| crystal | symmetry | system | observed | method | remark | result |
|---|---|---|---|---|---|---|
| Zr9Se2 | I41/amd | - | - | r2SCAN | - | nearest neighbours (Zr–Se) 2.66 Å; nearest neighbours (Zr–Zr) 2.92 Å |
| half-Heusler YPdBi | - | at 300 K | - | r2SCAN | - | median free path (heat carriers) 48 nm; median speed (heat carriers) 2.0 km/s; median lifetime (heat carriers) 17 ps |
| perovskite HoGaO₃ | - | at 600 K | - | r2SCAN | - | lattice thermal conductivity 3.5 W/(m K); isotopically pure lattice thermal conductivity 3.5 W/(m K); lattice thermal conductivity in 100 nm grains 2.8 W/(m K); lattice thermal diffusivity 0.98 mm²/s; isochoric heat capacity 3.57 MJ/(m³ K); heat capacity weighted anharmonic linewidth percent of frequency 5.0 |
| CdGeAsP | Cc, monoclinic | - | - | r2SCAN | - | vibrational free energy (50 K) 34 meV/atom; vibrational free energy (100 K) 30 meV/atom; vibrational free energy (200 K) 10 meV/atom; vibrational free energy (298 K) -19 meV/atom; vibrational free energy (600 K) -152 meV/atom; vibrational free energy (1000 K) -388 meV/atom |
| BaBe2N2 | I4/mcm | at 300 K | - | r2SCAN | - | lattice thermal conductivity (a) 17 W/(m K); lattice thermal conductivity (b) 17 W/(m K); lattice thermal conductivity (c) 5.4 W/(m K) |
| Sr₂Sb₂O₇ weberite | - | hole transport | - | HSE06 + spin-orbit coupling | - | Seebeck coefficient at 300 K (doping 1e+18 per cm³) 654 μV/K; Seebeck coefficient at 300 K (doping 1e+19 per cm³) 456 μV/K; Seebeck coefficient at 300 K (doping 1e+20 per cm³) 263 μV/K; Seebeck coefficient at 300 K (doping 1e+21 per cm³) 93 μV/K |
| Ba(O₂)₂ | P2₁/c, monoclinic | - | - | r²SCAN and HSE06 | - | highest polar longitudinal frequency 1216 cm-1 |
| silver nickel aluminum fluoride (AgNiAlF₆) | P3̄1c, trigonal | - | - | r²SCAN+U | - | volume 13.0 Å³/atom |
| marcasite-type FeSe₂ | Pnnm, orthorhombic | - | - | r²SCAN + spin-orbit coupling | The undoped crystal's own electrons and holes change the coefficient by 10 μV/K or more up to 10¹⁸ per cm³ at 600 K and up to 10¹⁹ at 900 K, and the second set's often at heavier doping and lower temperature too. Those values hang on the gap, and on giving electrons and holes the same relaxation time. r2SCAN usually makes a gap too narrow | undoped Seebeck coefficient (a, 600 K) 219 μV/K; undoped Seebeck coefficient (a, 900 K) -16 μV/K; undoped Seebeck coefficient (b, 600 K) -126 μV/K; undoped Seebeck coefficient (b, 900 K) -154 μV/K; undoped Seebeck coefficient (c, 600 K) 106 μV/K; undoped Seebeck coefficient (c, 900 K) -21 μV/K |
| silver gallium chromium selenide (AgGaCr₄Se₈) | F4̄3m, cubic | at 300 K | - | r2SCAN | - | lattice thermal conductivity 5.3 W/(m K); isotopically pure lattice thermal conductivity 5.4 W/(m K); lattice thermal conductivity in 100 nm grains 2.6 W/(m K); lattice thermal diffusivity 3.0 mm²/s; isochoric heat capacity 1.80 MJ/(m³ K); heat capacity weighted anharmonic linewidth percent of frequency 1.1 |
| gallium tin telluride (Ga₂SnTe) | I4̄2d, tetragonal | - | - | HSE06 + spin-orbit coupling | - | undoped Seebeck coefficient with scattering by density of states (300 K) -919 μV/K; undoped Seebeck coefficient with scattering by density of states (600 K) -450 μV/K; undoped Seebeck coefficient with scattering by density of states (900 K) -308 μV/K |
| elpasolite Cs2NaLaBr6 | Fm-3m | - | - | r²SCAN and r²SCAN+rVV10 | has imaginary modes | electronic permittivity 2.92; refractive index 1.71; birefringence 0.000; reflectance below the gap 0.068; electronic polarisability 35.1 Å³ per formula unit; highest polar longitudinal frequency 221 cm-1 |
| magnesium indium antimonide (MgInSb) | Pnma, orthorhombic | at 300 K | - | r²SCAN+rVV10 | - | lattice thermal conductivity within one 100 nm grain (a) 0.38 W/(m K); lattice thermal conductivity within one 100 nm grain (b) 0.56 W/(m K); lattice thermal conductivity within one 100 nm grain (c) 0.51 W/(m K) |
| Ag₃TaSe₃S | R3m, rhombohedral | - | - | r²SCAN and r²SCAN+rVV10 | - | electronic permittivity 5.05; ionic permittivity 0.36; refractive index 2.25; birefringence 0.028; reflectance below the gap 0.147; electronic polarisability 31.3 Å³ per formula unit |
| Sr2TmTaO6 | P21/c | - | - | r2SCAN | - | rms displacement along one axis at 0 K (Sr) 0.041 Å; rms displacement along one axis at 0 K (Tm) 0.028 Å; rms displacement along one axis at 0 K (Ta) 0.026 Å; rms displacement along one axis at 0 K (O) 0.059 Å |
| ZnCl2 | Pna21 | - | - | r²SCAN+rVV10 | - | rms displacement along one axis at 298 K (Zn) 0.155 Å; rms displacement along one axis at 298 K (Cl) 0.164 Å |
| cubic perovskite CsEuCl₃ | - | - | - | r²SCAN+rVV10 | - | formation energy -2.62 eV/atom |
| HPC-Bi₂O₃ | - | - | - | r2SCAN | - | powder d 13.7 pm/V; largest d with pump and harmonic polarised alike 30.8 pm/V; Miller ratio 0.061 pm/V |
| LiZrNiGa | F-43m | - | - | r2SCAN | without LO-TO splitting | highest zone-center phonon frequency 438 cm-1 |
| Sr4N2S | Cmcm | - | - | r²SCAN + spin-orbit coupling | The undoped crystal's own electrons and holes change the coefficient by 10 μV/K or more up to 10¹⁹ per cm³ at 900 K, and the second set's often at heavier doping and lower temperature too. Those values, of which some even have their sign reversed, hang on the gap, and on giving electrons and holes the same relaxation time. r2SCAN usually makes a gap too narrow. HSE06 gives these bands a gap of 1.32 eV | undoped Seebeck coefficient (a, 600 K) -249 μV/K; undoped Seebeck coefficient (a, 900 K) -256 μV/K; undoped Seebeck coefficient (b, 600 K) -585 μV/K; undoped Seebeck coefficient (b, 900 K) -421 μV/K; undoped Seebeck coefficient (c, 600 K) -704 μV/K; undoped Seebeck coefficient (c, 900 K) -506 μV/K |
| strontium bismuth oxide (SrBi₂O₆) | P6₃/mcm, hexagonal | - | - | r2SCAN | - | rms displacement along one axis at 298 K (Sr) 0.094 Å; rms displacement along one axis at 298 K (Bi) 0.081 Å; rms displacement along one axis at 298 K (O) 0.105 Å |
| calcium nickel oxide (Ca₆Ni₅O₁₅) | P2₁, monoclinic | at 300 K | - | r²SCAN+U | - | lattice thermal conductivity 3.4 W/(m K); isotopically pure lattice thermal conductivity 3.4 W/(m K); lattice thermal conductivity in 100 nm grains 2.8 W/(m K); lattice thermal diffusivity 1.2 mm²/s; isochoric heat capacity 2.79 MJ/(m³ K); heat capacity weighted anharmonic linewidth percent of frequency 2.3 |
| C49 ZrSi₂ | - | - | volume = 16.71 Å³/atom (diffraction) | r2SCAN | - | volume 16.8 Å³/atom |
| titanium sulfide (TiS₂) | R3̄m, rhombohedral | n-type carriers | - | r²SCAN + spin-orbit coupling | The undoped crystal's own electrons and holes change the coefficient by 10 μV/K or more up to 10¹⁹ per cm³ at 300 K, up to 10²⁰ at 600 K and up to 10²⁰ at 900 K, and the second set's often at heavier doping and lower temperature too. Those values, of which some even have their sign reversed, hang on the gap, and on giving electrons and holes the same relaxation time. r2SCAN usually makes a gap too narrow. HSE06 gives these bands a gap of 0.61 eV | Seebeck coefficient at 900 K (doping 1e+18 per cm³) 66 μV/K; Seebeck coefficient at 900 K (doping 1e+19 per cm³) 55 μV/K; Seebeck coefficient at 900 K (doping 1e+20 per cm³) -61 μV/K; Seebeck coefficient at 900 K (doping 1e+21 per cm³) -169 μV/K |